[r2SCAN] zincblende CoSe: largest atom-resolved magnetic moment = 2.24 Bohr magnetons, saturation magnetization = 0.00 T, energy of the lowest non-ferromagnetic order relative to the ferromagnetic state = -198.4 meV per magnetic atom
[r2SCAN] cubic Cu2S: formation energy from the elements = -0.1 eV/atom; vs measured: Cu2S (P21/c): formation enthalpy = -0.275 eV/atom (crystalline, from alpha sulfur)
[r2SCAN] KAg4Br5 (I-4): magnetic moment per atom = 0.0 Bohr magnetons per atom
[r2SCAN] VTeS (P21/m) (remark: the magnetic order is undecided): largest atom-resolved magnetic moment = 1.37 Bohr magnetons, saturation magnetization = 0.00 T, absolute DOS spin polarization at E_F = 0.0 %, energy of the lowest non-ferromagnetic order relative to the ferromagnetic state = -1 meV per magnetic atom
[HSE06] SrCaPb (Pnma): calculated E_g = 0.6 eV
[PBE] rucklidgeite (PbBi2Te4) (R-3m): formation energy from the elements = -0.3 eV/atom; vs measured: formation enthalpy = -150 kJ/mol
[r2SCAN+rVV10] BiCmBr6 (P-31c): calculated direct gap E_g^dir = 3.58 eV
[r2SCAN] ThO (Fm-3m): average volume per atom = 16 Å^3/atom
[r2SCAN] KAgC2O5 (P1): average volume per atom = 14 Å^3/atom
[r2SCAN] Pb2TiVO6 (I4mm): average volume per atom = 13 Å^3/atom
[r2SCAN+rVV10] Pb2MnNbO6 (I212121): ρ_calc = 8.08 g/cm³, formation energy ΔE_cp relative to the most competing phases = 64 meV/atom, atomization energy per atom = 5.42 eV/atom, N(E_F) = 0.01 per eV per atom
[r2SCAN+rVV10] CsScBr3 (P63/mmc): calculated direct gap E_g^dir = 0.23 eV
[r2SCAN] Fe2BrF5 (P4/mmm): average volume per atom = 16 Å^3/atom
[r2SCAN] Li2ZnSnS4 (Pc): ρ_calc = 3.16 g/cm³, formation energy ΔE_cp relative to the most competing phases = -18 meV/atom, atomization energy per atom = 3.52 eV/atom; vs measured: Li2ZnSnS4 (phase not stated): density = 3.173 g/cm³ (calculated from X-ray cell)
[PBE] tetragonal CrB: average volume per atom = 8 Å^3/atom; vs measured: CrB (Cmcm): volume = 8.55 Å³/atom (diffraction)
[r2SCAN] Ca2CuO2Cl (R-3m): average volume per atom = 18 Å^3/atom
[r2SCAN] VCrH2 (C2/m): K_0 = 97 GPa
[r2SCAN] Cs3Au3P2 (R-3m): formation energy from the elements = -0.6 eV/atom
[r2SCAN] Tm3Ir (Pnma): formation energy from the elements = -0.7 eV/atom
[r2SCAN] Pr6Fe13In (I4/mcm): formation energy from the elements = 0.0 eV/atom
[a learned potential, which relaxed it where DFT didn't] Cs3AuSn2 (Cm): volume of the structure optimised with an ML potential alone = 48.16 Å^3/atom, formation energy ΔE_f predicted by a machine-learned interatomic potential (MLIP) for its own relaxed structure = -0.266 eV/atom, distance to the convex hull for the structure optimised solely with a machine-learnt potential = 57 meV/atom
[HSEsol] rutile-type SiO2: magnetic moment per atom = 0.0 Bohr magnetons per atom
[r2SCAN] Na2Cu2SeS (P-6m2): average volume per atom = 19 Å^3/atom
[r2SCAN] VCuZn2Ga2 (P4/nmm): ρ_calc = 7.82 g/cm³, formation energy ΔE_cp relative to the most competing phases = 40 meV/atom, atomization energy per atom = 3.02 eV/atom, N(E_F) = 0.23 per eV per atom
[r2SCAN+rVV10] Lu2PdSe4 (P21/c), spin-restricted: ρ_calc = 8.39 g/cm³, atomization energy per atom = 5.00 eV/atom
[HSE06] Ba2PdTeO6 (Fm-3m): magnetic moment per atom = 0.0 Bohr magnetons per atom
[r2SCAN] NaMn2N3 (Cmc21): ρ_calc = 3.98 g/cm³, formation energy ΔE_cp relative to the most competing phases = 97 meV/atom, atomization energy per atom = 4.01 eV/atom, N(E_F) = 0.26 per eV per atom
[HSE06] KLuTe2 (R-3m): formation energy from the elements = -1.5 eV/atom
[r2SCAN+rVV10] Cs2NaP7 (Cc): ρ_calc = 2.67 g/cm³, formation energy ΔE_cp relative to the most competing phases = 67 meV/atom, atomization energy per atom = 3.20 eV/atom
[PBE] Y2Hf3Os2Ir3 (P4/mmm): average volume per atom = 19 Å^3/atom
[HSEsol] NbS4 (P-1): calculated E_g = 1.5 eV
[r2SCAN] NiCo2Mn3O8 (C2/m): formation energy ΔE_cp relative to the most competing phases = -3 meV/atom